{"compound": "2H graphite (C)", "method": "GFN1-xTB (tight binding)", "volume [Å³/atom]": 8.5, "expt.": "volume 8.82 Å³/atom (diffraction)"}
{"compound": "In2YAlN4", "space_group": "P1", "method": "DFT (r2SCAN)", "volume [Å³/atom]": 14.7}
{"compound": "HfZrW2P4", "space_group": "Pmm2", "method": "DFT (PBE)", "volume [Å³/atom]": 16.3}
{"compound": "AlScYN3", "space_group": "#44", "system": "biaxially strained by +1.2% in the (001) plane", "method": "PET-MAD-S 1.6 (machine-learned potential)", "volume [Å³/atom]": 11.8}
{"compound": "Zn2CdMgO4", "space_group": "#8", "method": "DFT (PBE)", "volume [Å³/atom]": 13.4}
{"compound": "PbSi3O8", "space_group": "#65", "method": "MACE-MPA-0 (machine-learned potential)", "volume [Å³/atom]": 9.5}
{"compound": "SnHfZrPb3O9", "space_group": "#6", "method": "PET-OMat-S (machine-learned potential)", "volume [Å³/atom]": 14.6}
{"compound": "HgCdS2", "space_group": "#115", "system": "+2% axial strain in the [110] direction", "method": "MACE-MPA-0 (machine-learned potential)", "volume [Å³/atom]": 26.8}